scandium(III) oxide (R-3c), uniaxial strain ∥ [1-100]: -3% by r2SCAN → volume 11.6 Å³ per atom; vs measured: unstrained Sc2O3 (Ia-3): volume = 11.92 Å³/atom (diffraction)
Ga3Al3N5As (Cm), (010) biaxial strain, ε = +2% by LAK (remark: doubtful) → density of states within about 0.4 eV of the Fermi level 0.050 states/eV per atom
GeSi3O8 (Cmmm), +1.6% biaxial strain in the (001) plane, other dimensions held by rev-vdW-DF2 → electron effective mass 0.39 electron masses
TiCu (P6_3/mmc) by PBEsol → volume 15.6 Å³ per atom; vs measured: TiCu (P4/mmm): volume = 14.08 Å³/atom (diffraction)
LiHTa2O6 (R3) by HSE06 → calculated band gap 5.02 eV
cubic palladium diselenide by SevenNet-0 (machine-learned potential) → longitudinal speed of sound in a polycrystal 3.329 km/s, transverse speed of sound in a polycrystal 0.866 km/s, elastic Debye temperature 107.9 K
Pd2Ge (Pnma) by LDA (VWN) → calculated band gap 0.00 eV
SnSi11 (Pmm2) by GFN1-xTB (tight binding) → volume 22.6 Å³ per atom
Sc2Ta2GaAs (F222), (010) biaxial strain, ε = +1.6% by PBE → volume 18.7 Å³ per atom
KScPb2O6 (Amm2) by PBE → density 6.160 g/cm³, mean distance to the nearest neighbour 2.186 Å, lattice constant a 8.547 Å, lattice constant b 5.965 Å, lattice constant c 6.287 Å, mean distance from the Pb site to its 4 nearest neighbours 2.150 Å
V2MoRu (Fm-3m) by MACE-MPA-0 (machine-learned potential) → volume 14.1 Å³ per atom
Mg2GeSiO6 (R3), +1% biaxial strain in the (0001) plane by MACE-MPA-0 (machine-learned potential) → volume 9.7 Å³ per atom
ordered Ru2Al0.5Ga0.5O4 (F-43m) by PBEsol → density 7.067 g/cm³, mean distance to the nearest neighbour 1.903 Å, lattice constant a 8.393 Å, mean distance from the Ru site to its 6 nearest neighbours 2.088 Å
Zr4NbN5 (R-3m) by r2SCAN → density of states within about 0.2 eV of the Fermi level 0.326 states/eV per atom
cesium cadmium triiodide (Pm-3m) by PBEsol (remark: without LO-TO splitting) → highest zone-center phonon 114 cm⁻¹
Al4As3P (P3m1) by GW (G0W0@PBE) → calculated band gap 2.32 eV
rock-salt GaAs (Fm-3m) by PBE+D3(BJ) → density of states within about 0.2 eV of the Fermi level 0.552 states/eV per atom, mean Fermi velocity 9.353 10⁵ m/s, energy relative to the zinc blende structure 239.6 meV/atom
Zn2NI, 2D sheet by WC (remark: doubtful) → ionization energy 4.65 eV
Hf4CN2 (Cmme), (001) biaxial strain, ε = +1.6% by PBEsol → density of states within about 0.4 eV of the Fermi level 0.455 states/eV per atom, mean in-plane stress, positive in tension 6.066 GPa
ordered MgSn0.5Ge0.5O3 (Cm) by PBEsol → lattice constant a 12.80 Å, lattice constant b 3.148 Å, lattice constant c 5.994 Å, density 4.718 g/cm³, mean distance to the nearest neighbour 1.872 Å, β of the conventional cell 101.8 °
Cd4SSeTe2 (Pm) by PBE → volume 31.8 Å³ per atom
WMo2CrN4 (P3m1) by PET-OMat-S (machine-learned potential) → volume 9.7 Å³ per atom
In2SnSiO7 (Cm) by PBEsol → calculated band gap 1.98 eV
GeBi3SbS7 (P3m1) by HSEsol → calculated band gap 0.94 eV